Computed values

1. Hf2S2Se4V (Cm): vdW-DF2 magnetic moment per atom 0.12 Bohr magnetons per atom
2. Fe2MnNZn (P4/mmm): DFT (LDA) magnetic moment per atom 0.84 Bohr magnetons per atom
3. NiCuAl2 (Cm), neutral Ni-on-Al antisite (next to 9 Al and 3 Ni), 36-atom cell, from the pure elements: MACE-MPA-0 (machine-learned potential) E_form -0.33 eV
4. Sb2Te3, S substituting for Te (3-fold site) in a sheet, 1 in 36: DFT-r2SCAN calculated maximum gap around the Fermi energy 0.854 eV, calculated energy separation between the highest filled and lowest empty states 0.854 eV
5. AlSe8V4 (F-43m), Ti_V center, 1/8 substitution: DFT-r2SCAN (remark: doubtful: the reference from which the result counts may be unsound) substitution energy E_sub -1.66 eV
6. ClPd16Te15 (P-6m2): DFT-r2SCAN unit-cell parameter a 8.325 angstrom, unit-cell edge length c 11.52 angstrom
7. AgGaPt2 (P4/mmm), neutral V_Ga center, 32-atom simulation cell: DFT-PBEsol D(E) averaged from about 0.4 eV below to about 0.4 eV above E_F 0.290 states/eV per atom
8. Al2Au4MgY (R-3m), neutral V_Au center (14-fold site), 32-atom simulation cell: DFT-r2SCAN D(E) averaged from about 0.4 eV below to about 0.4 eV above E_F 0.365 states/eV per atom
9. Mo4TaW (Cmmm): PET-OMat-S (machine-learned potential) formation energy per atom -0.09 eV atom⁻¹
10. CoPt, (001)-oriented film, around 7 Å in thickness: DFT-r2SCAN magnetic moment per atom 1.15 Bohr magnetons per atom
11. (110)-oriented CaGaScZn surface (F-43m), 4.9 Å slab: DFT (LDA) (remark: doubtful: it includes the strain energy of another functional's geometry) surface formation energy 1.02 J/m²
12. Ag2In2OS3 (Pm): DFT-r2SCAN (remark: doubtful: the cell and its end members may not have kept one structure) E_mix (ref. AgInO2 and AgInS2, both R-3m) 42.59 meV/atom
13. weissbergite (thallium antimony sulfide): DFT-HSE06 unit-cell parameter a 6.293 angstrom, lattice parameter b 6.593 angstrom, unit-cell edge length c 11.87 angstrom, density 5.637 g/cc, avg. NN distance r_NN 2.586 angstrom, minimum nearest-neighbour distance 2.403 angstrom [observed: a = 6.123, b = 6.293, c = 11.838 Å (on the paper's own axes), density = 5.79 g/cm³ (weissbergite)]
14. Zr4CrZn3 (P4/mmm), (110) surface, 6.9 Å film: DFT (LDA) D(E) averaged from about 0.2 eV below to about 0.2 eV above E_F 1.040 states/eV per atom, spin polarisation near the Fermi level -7.17 %, largest local spin magnetic moment μ_spin 1.415 Bohr magnetons
15. InSc3Zn2 (P4/mmm), Mg_In center, x_Mg = 11.1%: DFT-r2SCAN unit-cell parameter a 3.342 angstrom, unit-cell edge length c 10.60 angstrom, average bond length at the dopant site (14 nearest neighbors) 3.223 angstrom, change in average atomic volume 0.117 %
16. InIrMgZr (F-43m): DFT-r2SCAN formation energy per atom -0.58 eV atom⁻¹
17. IrCo5Ni (I4mm), (100) surface, 6.3 Å film: DFT-HSE06 (remark: doubtful) work function 4.25 eV
18. Ti3Ni4Ge2Si2 (C2/m): DFT-r2SCAN unit-cell parameter a 7.352 angstrom, lattice parameter b 12.28 angstrom, unit-cell edge length c 3.729 angstrom
19. perovskite cesium cadmium fluoride, Hg_Cd center, 1/7 substitution: DFT-HSE06 (remark: doubtful: it includes the strain energy of another functional's geometry) substitution energy E_sub 2.46 eV
20. Ta4TiTl3 (Cmmm): DFT-PBEsol (remark: doubtful: the cell and its end members may not have kept one structure) E_mix (ref. Ti5Tl3 and Ta5Tl3, both Cmmm) 19.33 meV/atom
21. (100)-oriented PdTa3 surface (Cmmm), 6.9 Å slab: HSE12s (remark: doubtful: it includes the strain energy of another functional's geometry) surface formation energy 2.76 J/m²
22. PtRh8, (110)-oriented film, around 11 Å thick, {100} surface in the parent cubic setting, substitutional Ir on the outermost Rh sites: DFT-PBEsol avg. NN distance r_NN 2.638 angstrom, thickness between the outermost atoms 9.422 angstrom, distance from a substituted site to the nearest host atom in the film 2.615 angstrom
23. PtTa8 (I4/mmm): PET-OMat-S (machine-learned potential) lowest zone-centre optic mode frequency (negative when imaginary) 86.98 cm^-1
24. O9Te4 (R-3), Sn_Te center (4-fold site), 1/8 substitution: r²SCAN+rVV10 unit-cell parameter a 9.333 angstrom, average bond length at the dopant site (4 nearest neighbors) 2.009 angstrom, change in average atomic volume -0.756 %